Computed values

Sn2S3Se in Cm, #8, two-dimensional crystal, 2L
functional: PBE+D3(BJ)
directionally averaged hole effective mass (harmonic mean): 0.453 mₑ

RbSn2AsBr2 in P-6m2, #187, substitutional Te impurity at the Br site, on 1 of 8 sublattice sites
functional: r²SCAN
remark: doubtful
energy of substitution: 1.34 eV

Zn2ScGa3O8 in R-3m
functional: MACE-MPA-0+D3(BJ) (machine-learned potential)
atomic volume: 11.0 A^3/atom

face-centered cubic Ru
functional: PBEsol+D3(BJ)-ATM
B0: 359 GPa
expt.: Ru (P63/mmc): bulk modulus 310.6 GPa (single crystal, 298 K, Reuss value from single-crystal elastic constants)

HfGeO4 in I-4m2, #119, (100) surface plane, 5.8 Å thick film
functional: PET-MAD-S 1.6+D3(BJ) (machine-learned potential)
surface formation energy: 1.11 J/m²

Hf3CrN4 in P4/mmm, #123
functional: WC
density of states N(E) averaged over approximately EF ± 0.4 eV: 0.343 states/eV per atom
degree of spin polarisation around EF: 13.06 %
max. atomic spin moment ms: 2.531 Bohr magnetons

CrB-type YGe in Cmcm, (010) surface, 21.5 Å film
functional: SCAN
density of states N(E) averaged over approximately EF ± 0.2 eV: 0.506 states/eV per atom

Hf2ZrSe5Te in Cm, #8, two-dimensional crystal, 1 monolayer
functional: PBE+D3(BJ)
remark: doubtful
work function φ: 4.96 eV

MgZnHgTe3 in Imm2, #44, (100) surface plane, 6.7 Å thick film
functional: PBE
EA: 3.44 eV

2H-SnS2, two-dimensional crystal, 5L
functional: PBE+D3
calculated energy gap: 1.19 eV
expt.: SnS2 (P-3m1): band gap 2.27 eV (monolayer)

rock-salt ScN
functional: AM05
density of states N(E) averaged over approximately EF ± 0.4 eV: 0.038 states/eV per atom

Si3Ge2Sn in Imm2, #44, (010) surface plane, film thickness: 8.1 Å, termination: H
functional: HSE06@PBE
EA: 3.23 eV

CdTe, (110) slab, approximately 14 Å thick, with Se on the outermost Te sites
functional: PBEsol
valence band maximum below the vacuum level: 5.36 eV

HfSn3O8 in I-42m, #121
functional: PBEsol
remark: doubtful: it includes the strain energy of another functional's geometry
E_mix (ref. HfO2 and SnO2, both P42/nmc): -8.207 meV per atom

Al2SeS in P-6m2, neutral S vacancy, under +1.5% of biaxial strain in the (0001) plane (on the ordered crystal's own axes), 32-atom cell
functional: HSEsol
calculated widest DOS gap near the Fermi level EF: 1.087 eV
calculated E_LUMO − E_HOMO: 1.087 eV

Cs2O in R-3m, #166, (11-20) surface plane, 10.7 Å thick film
functional: r²SCAN
valence band maximum below the vacuum level: 2.02 eV

BiSbTe3 in C2/m
functional: MACE-MPA-0 (machine-learned potential)
ΔEf: -0.05 eV/atom

bcc Fe in Im-3m, (111) surface, 6.6 Å film
functional: PBE
surface formation energy: 2.75 J/m²
expt.: Fe (δ, Im-3m): mean surface energy 1.91 J/m² (at melting point, in argon, zero creep)

Mg3ZnO4 in Cmmm, #65, substitutional Sb impurity at the Mg site (site 1 of 2), 16.7% Sb doping, in-plane biaxial strain of -1%, (001) orientation (pseudocubic {110})
functional: PBEsol
remark: doubtful
total magnetic moment per cell: 0.122 Bohr magnetons
max. atomic spin moment ms: 0.024 Bohr magnetons

GaAlP2 in R3m, (11-20) surface, 3.9 Å film
functional: PBE
EA: 3.61 eV

CuSi2N3 in Cmc21, (110) surface, 9.5 Å film
functional: PBEsol
EA: 2.55 eV

Os2P2NCl in Pc, #7, (010) surface plane, 5.6 Å thick film
functional: HSE06@PBE
calculated energy gap: 0.70 eV

C38-type MnAlGe, (100) surface plane, 7.7 Å thick film
functional: optB86b-vdW
density of states N(E) averaged over approximately EF ± 0.2 eV: 0.667 states/eV per atom
degree of spin polarisation around EF: -13.25 %
max. atomic spin moment ms: 2.540 Bohr magnetons

BC8 C
functional: PBEsol
atomic volume: 5.5 A^3/atom
expt.: C (Fd-3m): volume 5.67 Å³/atom (323 K, diffraction)